First-principles data

tetragonal Cu<sub>3</sub>In [I4/mmm, No. 139] by PBEsol -> volume 13.6 Å^3/atom
rhombohedral strontium titanium trioxide [R3m, No. 160] by SevenNet-l3i5 (machine-learned potential) -> volume 12.4 Å^3/atom; vs measured: SrTiO3 (Pm-3m): volume 11.91 Å³/atom (diffraction)
orthorhombic ZrTiWSi<sub>2</sub> [Cmmm, No. 65] by OFR2 -> volume 15.7 Å^3/atom
orthorhombic CuGeO3 [Pmma] by rev-vdW-DF2 -> volume 12.1 Å^3/atom; vs measured: volume 11.95 Å³/atom (diffraction)
monoclinic Co<sub>4</sub>PtNi<sub>8</sub> [C2/m, No. 12] by PET-OMat-S (machine-learned potential) -> volume 11.2 Å^3/atom
trigonal Co<sub>2</sub>NiTe<sub>6</sub> [P-31m, No. 162] by rVV10 -> volume 24.0 Å^3/atom
orthorhombic Cu<sub>2</sub>AlGaO<sub>4</sub> [Imm2, No. 44] by r2SCAN -> volume 10.4 Å^3/atom
cubic Ti<sub>6</sub>TlSnC<sub>2</sub> [Fm-3m, No. 225] by vdW-DF-cx -> volume 15.1 Å^3/atom
orthorhombic WMoRuCo<sub>5</sub> [Amm2, No. 38] by PET-OMat-S (machine-learned potential) -> volume 12.0 Å^3/atom
monoclinic Ti<sub>6</sub>CoCu<sub>5</sub> [C2/m, No. 12] by PBEsol -> volume 13.7 Å^3/atom
MnCr2WO8 [Cmmm] by PBEsol (remark: not the ground state) -> volume 9.9 Å^3/atom
tetragonal MgSc<sub>3</sub>Ni<sub>2</sub> [P4/mmm, No. 123] by r2SCAN -> volume 18.3 Å^3/atom
rhombohedral Cs<sub>3</sub>Rb<sub>2</sub>AuBi<sub>2</sub> [R-3m, No. 166] by r2SCAN -> volume 45.4 Å^3/atom
monoclinic Au<sub>8</sub>Ag<sub>2</sub>InSn [C2/m, No. 12] by PET-MAD-S 1.6 (machine-learned potential) -> volume 18.5 Å^3/atom
monoclinic Ca<sub>2</sub>ZnNAs [P2<sub>1</sub>/m, No. 11] by HSE06 -> volume 19.8 Å^3/atom
Nb4Co3 [P6/mmm] by PBEsol -> volume 14.1 Å^3/atom